Calculated properties

HSE06 hybrid DFT predicts that beta-NaFeO2-type magnesium tin nitride has a computed lowest direct bandgap of 2.30 eV and a computed electronic band gap E_g with SOC included of 2.30 eV. When MgSnN2 (alloy, Fm-3m) is measured, the band gap is 2.3 eV.
r2SCAN+U gives guyanaite (chromium oxyhydroxide) (Pmn21, #31) an average volume per atom of 8 Å³/atom. In the lab, CrO(OH) (Pmn21) shows a volume of 7.70 Å³/atom (diffraction).